Simulation summary

When Sc3SnB (Pm-3m) is measured, the volume is 19.10 Å³/atom (diffraction). We ran DFT (LDA) on Sc3SnB [Pm-3m, No. 221] (compare: elements) and found that its DFT-LDA atomic volume is 18.86 Å³ per atom and its LDA-calculated formation enthalpy ΔH_f at 0 K is -0.646 eV per atom.
When VO [Pmmn, No. 59] is calculated with r²SCAN+U with independent particles and r²SCAN+U's gap, the polarization anisotropy of the absorption onset is 0.19 eV, the electronic contribution to the relative permittivity at the independent-particle level is 5.81 and the absorption coefficient at 589 nm is 0.00 per μm.